Calculated properties

| compound | space group | case | method | remark | net spin moment [μB per atom] | experiment |
|---|---|---|---|---|---|---|
| KV₃O₈ (potassium trivanadate) | P2₁/m | - | DFT-r2SCAN | - | 0.00 | - |
| paraelectric hexagonal YMnO3 | P63/mmc | +1% biaxial strain in the (10-10) plane | DFT-PBE | - | 0.80 | YMnO3 (hexagonal, P63cm): saturation moment per atom = 0.04 μB (in a saturating field, average per Mn over oxygen-deficient strained film on Al2O3 with coexisting ferromagnetic and antiferromagnetic regions, SQUID magnetometry) |
| FeCo2MnNi4 | P-4m2 | - | r²SCAN+rVV10 | - | 1.54 | - |
| ilmenite-type MnNiO₃ | R-3 | (11-20)-plane biaxial strain: -2.4%, cell clamped out of plane | PBE+U | - | 0.20 | unstrained MnNiO3 (R-3): saturation moment per atom = 0.152 μB (0 K) |
| MgMnBi | F-43m | - | DFT-r2SCAN | - | 1.39 | - |
| Mn₂SeTe | P3m1 | keeping the Zn₂SeTe lattice | rev-vdW-DF2 | - | 2.40 | - |
| TiVO₄ | Cmmm | uniaxial strain ε = +3% along [001] | DFT-PBE | - | 0.17 | - |
| Co3PdB2 | Fmm2 | +3% uniaxial strain along [001] | RPBE | - | 0.56 | - |
| WTi₂VO₈ | Pmmm | uniaxial strain ε = -0.5% along [100] | DFT-PBE | - | 0.16 | - |
| NiCu | Pm-3m | - | DFT (LDA) | - | 0.00 | - |
| Pb2ZrRuO6 | P4mm | at 7.5 GPa | DFT (LDA) | - | 0.00 | - |
| SrRuO3 | Imma | - | DFT-PBE | - | 0.38 | SrRuO3 (orthorhombic distorted perovskite (GdFeO3 type), Pnma): saturation moment per atom = 0.28 μB (high-field magnetization) |
| V₂O₃ (vanadium sesquioxide) | Ia-3 | - | DFT-r2SCAN | - | 0.80 | - |
| RhCo | P-6m2 | - | vdW-DF | - | 1.29 | - |
| MnFeCr4S8 | F-43m | -3% uniaxial strain along [110], other dimensions held | DFT-PBEsol | not the ground state | 1.40 | - |
| NbTi₃O₈ | C222 | - | DFT-PBE | - | 0.04 | - |